Calculated properties

DFT (PBE) gives IrNiC [#43] a unit cell dimension a of 8.836 Å, a cell length b of 9.942 Å and a lattice parameter c of 6.181 Å.
DFT (PBEsol) gives AgCrSeTe [#160] ((0001)-plane biaxial strain: +1.5%) a unit cell dimension a of 3.877 Å, a lattice parameter c of 21.02 Å, a density ρ of 6.672 g cm⁻³, a mean NN distance of 2.626 Å, a shortest Ag–X distance (X in the first shell) of 2.653 Å and a maximum first-shell bond length around silver of 2.899 Å.
In experiments on ZnWO4 (P2/c), a = 4.699, b = 5.729, c = 4.937 Å (single crystal, 293 K, single-crystal X-ray diffraction, on the paper's own axes). In experiments on unstrained ZnWO4 (P2/c), the density is 7.8 g/cm³ (experimental density). DFT (PBE) predicts that ZnWO4 (zinc tungstate) [#13] ((100)-plane biaxial strain: +1%) has a unit cell dimension a of 4.696 Å, a cell length b of 5.877 Å, a lattice parameter c of 5.028 Å, a density ρ of 7.498 g cm⁻³, a mean NN distance of 1.896 Å and a shortest W–X distance (X in the first shell) of 1.814 Å.
DFT (PBE) gives YBiCr2O6 [#146] ((0001)-plane biaxial strain: +1.2%) a unit cell dimension a of 5.593 Å, a lattice parameter c of 14.12 Å, a density ρ of 6.483 g cm⁻³, a mean NN distance of 2.089 Å, a shortest Cr–X distance (X in the first shell) of 2.031 Å and a maximum first-shell bond length around chromium of 2.106 Å.
DFT (PBE) predicts that Zn2CdHgSe4 [#111] has a unit cell dimension a of 5.945 Å, a lattice parameter c of 6.044 Å, a density ρ of 5.905 g cm⁻³ and a mean NN distance of 2.547 Å.
DFT (PBEsol) predicts that InGaNAs [P3m1] (+1.2% uniaxial strain along [11-20]) has a unit cell dimension a of 3.743 Å, a lattice parameter c of 12.42 Å, a density ρ of 5.979 g cm⁻³, a mean NN distance of 2.193 Å, a shortest As–X distance (X in the first shell) of 2.363 Å and a maximum first-shell bond length around arsenic of 2.671 Å.
DFT (LDA) gives Hg6ZnS7 [#119] (0.5 GPa) a unit cell dimension a of 4.046 Å, a lattice parameter c of 40.54 Å, a density ρ of 7.476 g cm⁻³, a mean NN distance of 2.476 Å, a shortest Zn–X distance (X in the first shell) of 2.334 Å and a maximum first-shell bond length around zinc of 2.334 Å.
DFT (PBEsol) predicts that PbFe2TiO6 [#146] ((0001)-plane biaxial strain: +1%) has a unit cell dimension a of 5.321 Å, a lattice parameter c of 13.91 Å, a density ρ of 6.758 g cm⁻³, a mean NN distance of 1.996 Å, a shortest Fe–X distance (X in the first shell) of 1.929 Å and a maximum first-shell bond length around iron of 2.149 Å.